Calculated properties

[PBEsol] Li3CuB4C4 in P2/m, -1.5% uniaxial strain along [001]: average volume per atom = 7.6 Å3/atom
[MACE-MPA-0 (machine-learned potential)] α-tin in Fd3̄m, #227: average volume per atom = 35.8 Å3/atom [measured: volume 34.19 Å³/atom (diffraction)]
[PET-MAD-S 1.6 (machine-learned potential)] VMoC2 in R-3m, at 9 GPa: average volume per atom = 9.4 Å3/atom
[PBEsol] monoclinic NaOH in P21/m, +2% biaxial strain in the (001) plane (remark: without LO-TO splitting): highest optical phonon frequency at Γ = 3671 cm-1
[PBE] ZnSiN2 in R3m, on the lattice of ZnGeN2: lowest optical-branch frequency at the BZ center (negative for an imaginary mode) = 169.5 cm-1
[PBE+D3(BJ)] S in P3221, +1.5% uniaxial strain along [1-100] (remark: doubtful): lattice parameter along the a axis = 4.319 Å
[LDA] trigonal PbSiN₂ in P3m1, #156, biaxially strained by +0.5% in the (0001) plane: hole effective mass (harmonic mean over directions) = 0.442 mₑ
[PET-OMat-S (machine-learned potential)] Mg2ZnO3 in P-3m1, +1% biaxial strain in the (0001) plane (remark: without LO-TO splitting): highest optical phonon frequency at Γ = 585 cm-1
[PBE] orthorhombic CoNi₃Si₄ in Pmc2₁, #26, biaxially strained by +0.8% in the (001) plane: average volume per atom = 12.2 Å3/atom
[PBE] cubic Co₂InSb in Fm3̄m, #225, external pressure of 4 GPa: net spin moment = 0.34 Bohr magnetons per atom
[PBE] cubic GaAl₃N₄ in P4̄3m, #215, applied [001]–[110] shear of +5.4%: computed min. direct gap = 3.127 eV [measured: GaAl3N4 (alloy, P63mc): band gap 5.2 eV (film, doped, 295 K, photoluminescence)]
[rVV10] HfGeSn2O8 in Pmm2: electron band mass = 0.18 mₑ
[PBEsol] monoclinic CuGaSeTe in Cm, #8: electronic density of states near the Fermi level (within about 0.4 eV) = 0.440 states/eV per atom
[PET-OMat-S (machine-learned potential)] tetragonal Zr₅CN₄ in I4/m, #87: K_0 = 234 GPa
[PBE] magnesia, biaxially strained by +3% in the (111) plane: elastic strain energy = 18.82 meV/atom, average in-plane normal stress (+ tensile, − compressive) = 9.933 GPa
[PET-OMat-S (machine-learned potential)] In2GaSb3 in Imm2: K_0 = 38 GPa